Computed values

crystal; space group; method; remark; volume per atom [Å³ per atom]; measured
RbCaH₃; #221; vdW-DF; -; 19; volume 18.80 Å³/atom (diffraction)
Al₂Mo₅; #166; EAM (force field); -; 16; -
IrCuO₃; #12; r2SCAN; -; 11; -
Co4Ni3Pt2Cu; Cm; EAM (force field); -; 12; -
Ba₂SrAlO; #123; PBEsol+D3; -; 30; -
La2PdNiSb2; P-6m2; PET-OMat-S (machine-learned potential); -; 25; -
InAu₃Sn; #59; PET-MAD-S 1.6 (machine-learned potential); -; 21; -
ordered RuAl₀.₅Ga₁.₅; #5; HSE06; -; 14; -
Ga₄AlAs₃Sb₂; #160; PBEsol; -; 25; -
Cs2NiH4; I4/mmm; LDA; -; 20; -
NaAcPb₂SeS₃; #44; r2SCAN; -; 28; -
CmCl₃; #176; HSE06; -; 25; -
full-Heusler Ba₂AuSb; -; optB88-vdW; -; 36; -
VPd2; Immm; PBEsol; -; 14; volume 14.18 Å³/atom (diffraction)
FeNiCu₂; #99; PET-OMat-S (machine-learned potential); -; 12; -
SrInAlGe₂; #156; PBEsol; -; 24; -
CsKCd2P2; P-3m1; PET-MAD-S 1.6 (machine-learned potential); -; 30; -
Mn2Al3Si2; Cm; SevenNet-0 (machine-learned potential); -; 13; -
TeSeO₄; #46; r2SCAN; -; 16; TeSeO4 (P1): volume 15.14 Å³/atom (diffraction)
InAl₄As₃Sb₂; #44; PBEsol; -; 26; -
Ta₅Cu; #2; EAM (force field); doubtful: it relaxed to a cell whose proportions differ from the given one's by over 8%; 17; -
In₃Bi₃Se₇S; #160; r2SCAN; -; 30; -
WNi₃Ru; #8; PBEsol; -; 12; -
orthorhombic CaTiO₃; #62; rigid-ion Morse (force field); -; 11; volume 11.18 Å³/atom (298 K, diffraction)
Cu4Zn2SnPbS8; Pm; PBEsol; -; 20; -
Sc3ZnAl2; P4/mmm; PET-OMat-S (machine-learned potential); -; 19; -
MnNiSn; #216; PBEsol; -; 16; -
Y₂AuAg₃; #99; PBEsol; -; 20; -
CeNiAlSi₃; #63; PET-OMat-S (machine-learned potential); doubtful: it relaxed to a cell whose proportions differ from the given one's by over 8%; 16; -
LiAl₃In₂S₄Se₄; #81; PET-OMAD-S (machine-learned potential); -; 24; -
In₄Al₅GaAs₈Bi₂; #5; r2SCAN; -; 27; -
MnFe₃Co; #8; MEAM (force field); -; 12; -